Computed values

With HSE06, we obtain for Pd2In3 (P-3m1) (+2.4% uniaxial strain along [0001]) a calculated band gap of 0.00 eV.

Calculations on CaPdAu4 (F-43m) with HSE06 yield a calculated band gap of 0.00 eV.

Calculations on CrC4 (Pnnm) (with the lattice vectors of CrB4) with HSE06 yield a calculated band gap of 0.00 eV.

With LDA, we obtain for NbTaCo (Imma) a calculated band gap of 0.00 eV.

Calculations on lithium metathioborate (I-42d) with RS-DDH yield a calculated band gap of 3.75 eV.

With GW (G0W0@PBE), we obtain for Be2Hg2STe3 (Pmm2) (-2% (001) biaxial strain) a calculated band gap of 0.56 eV.

With HSE06, we obtain for AuPd2Sn2Sb (R-3m) (with the lattice vectors of AuIn2Sn2Sb) a calculated band gap of 0.00 eV.

With r²SCAN, we obtain for Cd5MgS4Te2 (P3m1) a calculated band gap of 0.37 eV.

With HSE03, we obtain for MoWAu8 (Cmmm) a calculated band gap of 0.00 eV.

With CAM-B3LYP, we obtain for Mg2HfO4 (C2/m) a calculated band gap of 8.73 eV.

With r²SCAN, we obtain for B19 TiPd (Pmma) (+1.2% biaxial strain in the (100) plane) a calculated band gap of 0.00 eV.

Calculations on Sn2PbSi (P3m1) (P = 3 GPa) with HSE06 yield a calculated band gap of 0.00 eV.

With HSE06, we obtain for PbSnSSe (R3m) (P = 1 GPa) (remark: doubtful: the cell may not be fully relaxed) a calculated band gap of 0.18 eV.

Calculations on CaIn2TiO6 (R3) (at 6 GPa) with r²SCAN yield a calculated band gap of 3.55 eV.

Calculations on magnesium wolframate (C2/c) with HSE12 yield a calculated band gap of 5.81 eV. Experiment gives MgWO4 (P2/c) a band gap of 4.95 eV (77 K, excitation threshold of thermally stimulated luminescence).

With PBEsol, we obtain for In2Si2O7 (C2/m) (-1% uniaxial strain along [001]) a calculated band gap of 2.87 eV.